DFT results

Q: What does DFT (r2SCAN) give for Mo (molybdenum) (at 5 GPa)?
A: The D(E) averaged from about 0.2 eV below to about 0.2 eV above E<sub>F</sub> is 0.561 states/eV per atom, the Fermi velocity averaged over the Fermi surface is 8.415 10⁵ m/s, the Drude ħω_p (rms average over x, y and z) is 8.858 eV and the directionally averaged resistivity–mean free path product is 6.091 10⁻¹⁶ Ω m².
Experiment gives Mo (Im-3m) a product of resistivity and mean free path of 7.7 10⁻¹⁶ Ω m² (film, 295 K, by Fuchs' model, Fuchs-Sondheimer fit of resistivity against thickness). Experiment gives Mo (Im-3m) at ambient pressure a plasma energy of 5.78 eV (from infrared Drude fit, optical).

Task: estimate the MS2 result for L10 AuCu (P4/mmm, no. 123).
Answer: D(E) averaged from about 0.2 eV below to about 0.2 eV above E<sub>F</sub> 0.308 states/eV per atom and Fermi velocity averaged over the Fermi surface 10.86 10⁵ m/s

Q: What does PBEsol+SOC give for TiAg<sub>3</sub> (P4/mmm, no. 123)?
A: The D(E) averaged from about 0.2 eV below to about 0.2 eV above E<sub>F</sub> is 0.831 states/eV per atom and the Fermi velocity averaged over the Fermi surface is 3.767 10⁵ m/s.

Q: What does r2SCAN+rVV10 give for W<sub>2</sub>PtAl<sub>5</sub> (P4/mmm, no. 123)?
A: The D(E) averaged from about 0.2 eV below to about 0.2 eV above E<sub>F</sub> is 0.513 states/eV per atom.

Task: estimate the DFT (PBEsol) result for TiVC<sub>2</sub> (P4/mmm, no. 123).
Answer: D(E) averaged from about 0.2 eV below to about 0.2 eV above E<sub>F</sub> 0.415 states/eV per atom, Fermi velocity averaged over the Fermi surface 4.402 10⁵ m/s, polycrystalline shear modulus in the Voigt-Reuss-Hill approximation 214.2 GPa, Young's modulus (Voigt–Reuss–Hill average) 517.4 GPa, stiffness matrix element C11 569.1 GPa and stiffness matrix element C12 186.9 GPa

Q: What does RPBE give for Nb<sub>2</sub>IrCu (Pmm2, no. 25)?
A: The D(E) averaged from about 0.2 eV below to about 0.2 eV above E<sub>F</sub> is 0.835 states/eV per atom and the Fermi velocity averaged over the Fermi surface is 3.306 10⁵ m/s.

Q: What does DFT (r2SCAN) give for NiRhAl (P3m1)?
A: The D(E) averaged from about 0.2 eV below to about 0.2 eV above E<sub>F</sub> is 0.537 states/eV per atom, the Fermi velocity averaged over the Fermi surface is 4.842 10⁵ m/s, the polycrystalline shear modulus in the Voigt-Reuss-Hill approximation is 88.35 GPa, the Young's modulus (Voigt–Reuss–Hill average) is 230.3 GPa, the stiffness matrix element C11 is 335.8 GPa and the stiffness matrix element C12 is 121.8 GPa.

Task: estimate the WC result for Heusler YCu2In (Fm-3m).
Answer: D(E) averaged from about 0.2 eV below to about 0.2 eV above E<sub>F</sub> 0.344 states/eV per atom and Fermi velocity averaged over the Fermi surface 6.773 10⁵ m/s

Task: estimate the DFT (r2SCAN) result for MoZrTiN<sub>3</sub> (I4mm, no. 107).
Answer: D(E) averaged from about 0.2 eV below to about 0.2 eV above E<sub>F</sub> 0.454 states/eV per atom

Task: estimate the DFT (r2SCAN) result for B2 TiRu (Pm-3m).
Answer: D(E) averaged from about 0.2 eV below to about 0.2 eV above E<sub>F</sub> 0.240 states/eV per atom, Fermi velocity averaged over the Fermi surface 6.701 10⁵ m/s, Drude ħω_p (rms average over x, y and z) 4.708 eV and directionally averaged resistivity–mean free path product 16.59 10⁻¹⁶ Ω m²

Q: What does DFT (PBE) give for Li<sub>3</sub>Ga<sub>2</sub> (R-3m, no. 166) (+5.4% shear strain between [0001] and [11-20])?
A: The D(E) averaged from about 0.2 eV below to about 0.2 eV above E<sub>F</sub> is 0.180 states/eV per atom, the Drude ħω_p (rms average over x, y and z) is 5.708 eV and the directionally averaged resistivity–mean free path product is 15.19 10⁻¹⁶ Ω m².

Task: estimate the WC result for hexagonal niobium diboride (+0.5% uniaxial strain along [0001]).
Answer: D(E) averaged from about 0.2 eV below to about 0.2 eV above E<sub>F</sub> 0.339 states/eV per atom, Fermi velocity averaged over the Fermi surface 8.258 10⁵ m/s, E<sub>strained</sub> − E<sub>unstrained</sub> 0.245 meV per atom and axial stress under uniaxial loading (tensile positive) 1.887 GPa

Task: estimate the DFT (LDA) result for WNb<sub>2</sub> (P-3m1, no. 164).
Answer: D(E) averaged from about 0.2 eV below to about 0.2 eV above E<sub>F</sub> 0.843 states/eV per atom and Fermi velocity averaged over the Fermi surface 5.278 10⁵ m/s

Q: What does DFT (PBEsol) give for TiS (titanium monosulfide) (P-6m2, no. 187)?
A: The D(E) averaged from about 0.2 eV below to about 0.2 eV above E<sub>F</sub> is 0.189 states/eV per atom, the Fermi velocity averaged over the Fermi surface is 2.262 10⁵ m/s, the polycrystalline shear modulus in the Voigt-Reuss-Hill approximation is 112.2 GPa, the Young's modulus (Voigt–Reuss–Hill average) is 271.7 GPa, the stiffness matrix element C11 is 249.0 GPa and the stiffness matrix element C12 is 87.33 GPa.

Q: What does DFT (PBE) give for CaF2-type platinum dialuminide (+2.4% biaxial strain in the (110) plane, other dimensions held)?
A: The D(E) averaged from about 0.2 eV below to about 0.2 eV above E<sub>F</sub> is 0.410 states/eV per atom, the Fermi velocity averaged over the Fermi surface is 9.655 10⁵ m/s, the E<sub>strained</sub> − E<sub>unstrained</sub> is 17.14 meV per atom and the average in-plane normal stress (+ tensile, − compressive) is 6.152 GPa.

Task: estimate the DFT (LDA) result for Ru<sub>2</sub>GeTa (P4/mmm, no. 123).
Answer: D(E) averaged from about 0.2 eV below to about 0.2 eV above E<sub>F</sub> 0.977 states/eV per atom, Fermi velocity averaged over the Fermi surface 2.590 10⁵ m/s and highest spin magnetic moment among all atomic sites 0.000 μ_B

Task: estimate the DFT (r2SCAN) result for Sc2PC2 (I4/mmm) (on the lattice of Sc2BC2).
Answer: D(E) averaged from about 0.2 eV below to about 0.2 eV above E<sub>F</sub> 0.295 states/eV per atom, Drude ħω_p (rms average over x, y and z) 5.170 eV, bare in-plane plasma frequency ω<sub>p</sub>,ab 4.005 eV, intraband plasma energy for polarisation parallel to the c axis 6.936 eV, directionally averaged resistivity–mean free path product 13.01 10⁻¹⁶ Ω m² and product of resistivity and electron mean free path in the ab plane 17.99 10⁻¹⁶ Ω m²

Task: estimate the vdW-DF-cx result for NbN (niobium nitride) (P-62m, no. 189).
Answer: D(E) averaged from about 0.2 eV below to about 0.2 eV above E<sub>F</sub> 0.143 states/eV per atom

Task: estimate the DFT (PBE) result for zinc-blende Sn<sub>0.5</sub>Ge<sub>0.5</sub> (remark: doubtful).
Answer: D(E) averaged from about 0.2 eV below to about 0.2 eV above E<sub>F</sub> 0.055 states/eV per atom

Task: estimate the DFT (LDA) result for Ti<sub>2</sub>AlC MAX phase (-1.5% biaxial strain in the (0001) plane).
Answer: D(E) averaged from about 0.2 eV below to about 0.2 eV above E<sub>F</sub> 0.357 states/eV per atom

Task: estimate the DFT (PBEsol) result for B1 scandium phosphide (at 16 GPa).
Answer: D(E) averaged from about 0.2 eV below to about 0.2 eV above E<sub>F</sub> 0.135 states/eV per atom, Drude ħω_p (rms average over x, y and z) 3.772 eV and directionally averaged resistivity–mean free path product 27.80 10⁻¹⁶ Ω m²

Task: estimate the DFT (PBEsol) result for 9R lithium metal.
Answer: D(E) averaged from about 0.2 eV below to about 0.2 eV above E<sub>F</sub> 0.495 states/eV per atom, Fermi velocity averaged over the Fermi surface 7.718 10⁵ m/s, Drude ħω_p (rms average over x, y and z) 6.524 eV, bare in-plane plasma frequency ω<sub>p</sub>,ab 6.496 eV, intraband plasma energy for polarisation parallel to the c axis 6.579 eV and directionally averaged resistivity–mean free path product 9.610 10⁻¹⁶ Ω m²
When Li (Im-3m) is measured, the plasma energy is 6.4 eV (Drude fit to optical data).

Task: estimate the DFT (LDA) result for TaVSi (P3m1).
Answer: D(E) averaged from about 0.2 eV below to about 0.2 eV above E<sub>F</sub> 0.634 states/eV per atom

Task: estimate the DFT (r2SCAN) result for TiN (Fm-3m) (on the lattice of TiC).
Answer: D(E) averaged from about 0.2 eV below to about 0.2 eV above E<sub>F</sub> 0.452 states/eV per atom, Fermi velocity averaged over the Fermi surface 6.724 10⁵ m/s, Drude ħω_p (rms average over x, y and z) 7.403 eV and directionally averaged resistivity–mean free path product 6.267 10⁻¹⁶ Ω m²
In the lab, unstrained TiN (Fm-3m) shows a plasma energy of 7 eV.

Task: estimate the DFT (LDA) result for VNbC (I-4m2, no. 119).
Answer: D(E) averaged from about 0.2 eV below to about 0.2 eV above E<sub>F</sub> 0.872 states/eV per atom

Task: estimate the DFT (PBE) result for HfZr<sub>2</sub>TiN<sub>4</sub> (P4/mmm, no. 123).
Answer: D(E) averaged from about 0.2 eV below to about 0.2 eV above E<sub>F</sub> 0.396 states/eV per atom

Q: What does DFT (PBEsol) give for AlB2-type scandium diboride (at 10 GPa)?
A: The D(E) averaged from about 0.2 eV below to about 0.2 eV above E<sub>F</sub> is 0.298 states/eV per atom, the Fermi velocity averaged over the Fermi surface is 6.203 10⁵ m/s, the polycrystalline shear modulus in the Voigt-Reuss-Hill approximation is 224.7 GPa, the Young's modulus (Voigt–Reuss–Hill average) is 512.6 GPa, the stiffness matrix element C11 is 575.9 GPa and the stiffness matrix element C12 is 69.96 GPa.
When ScB2 (P6/mmm) at ambient pressure is measured, the Young's modulus is 480 GPa (experiment quoted from Levchenko et al.).

Task: estimate the LDA (VWN) result for LiRhAl<sub>2</sub> (Fm-3m, no. 225) (on the lattice of LiRhGa2).
Answer: D(E) averaged from about 0.2 eV below to about 0.2 eV above E<sub>F</sub> 0.367 states/eV per atom and Fermi velocity averaged over the Fermi surface 8.127 10⁵ m/s

Task: estimate the RPBE result for Pt<sub>2</sub>Si (diplatinum silicide) (I4/mmm, no. 139) (at 6 GPa).
Answer: D(E) averaged from about 0.2 eV below to about 0.2 eV above E<sub>F</sub> 0.254 states/eV per atom and Fermi velocity averaged over the Fermi surface 10.38 10⁵ m/s

Task: estimate the DFT (r2SCAN) result for ScS (scandium monosulfide) (P6<sub>3</sub>/mmc, no. 194).
Answer: D(E) averaged from about 0.2 eV below to about 0.2 eV above E<sub>F</sub> 0.548 states/eV per atom, Fermi velocity averaged over the Fermi surface 3.888 10⁵ m/s, polycrystalline shear modulus in the Voigt-Reuss-Hill approximation 67.46 GPa, Young's modulus (Voigt–Reuss–Hill average) 166.5 GPa, stiffness matrix element C11 168.4 GPa and stiffness matrix element C12 47.86 GPa

Task: estimate the DFT (PBEsol) result for B11 TiAg.
Answer: D(E) averaged from about 0.2 eV below to about 0.2 eV above E<sub>F</sub> 0.489 states/eV per atom, Drude ħω_p (rms average over x, y and z) 4.305 eV, bare in-plane plasma frequency ω<sub>p</sub>,ab 4.671 eV, intraband plasma energy for polarisation parallel to the c axis 3.459 eV, directionally averaged resistivity–mean free path product 17.58 10⁻¹⁶ Ω m² and product of resistivity and electron mean free path in the ab plane 16.52 10⁻¹⁶ Ω m²

Task: estimate the DFT (LDA) result for beta-brass (CuZn) (Pm-3m, no. 221) (-1% biaxial strain in the (111) plane).
Answer: D(E) averaged from about 0.2 eV below to about 0.2 eV above E<sub>F</sub> 0.241 states/eV per atom, Fermi velocity averaged over the Fermi surface 13.52 10⁵ m/s, Drude ħω_p (rms average over x, y and z) 9.842 eV, bare in-plane plasma frequency ω<sub>p</sub>,ab 9.854 eV, intraband plasma energy for polarisation parallel to the c axis 9.818 eV and directionally averaged resistivity–mean free path product 6.970 10⁻¹⁶ Ω m²